When LaSi2 in I4/mmm is calculated with DFT (r2SCAN), the cell volume per atom is 26.1 Å³ per atom. We ran DFT (PBE) on MgCNi₃ in Pm3̄m (at 9 gigapascals) and found that its cell volume per atom is 10.6 Å³ per atom. We ran RPBE on Ba₂AlNbO₆ in Fm3̄m and found that its cell volume per atom is 13.3 Å³ per atom. We ran rigid-ion Morse (force field) on ordered Mg₀.₅Zn₀.₅O in Pm ((010) in-plane biaxial strain of +2%) and found that its cell volume per atom is 12.0 Å³ per atom. In the lab, SiO2 (P6222) shows a volume of 13.23 Å³/atom (diffraction). When SiO2 in P6222 is calculated with DFT-LDA, the cell volume per atom is 13.4 Å³ per atom. Experimentally, CuO (C2/c) has a volume of 9.85 Å³/atom (diffraction). We ran DFT (PBEsol) on CuO in P63mc and found that its cell volume per atom is 11.0 Å³ per atom. When GaAlNAs in Pmm2 ((001) in-plane biaxial strain of +2.25%) is calculated with PET-OMat-S (machine-learned potential), the cell volume per atom is 16.9 Å³ per atom. In the lab, PbHfO3 (Pbam) shows a volume of 14.12 Å³/atom (diffraction). When PbHfO₃ in P4mm is calculated with revTPSS, the cell volume per atom is 14.1 Å³ per atom.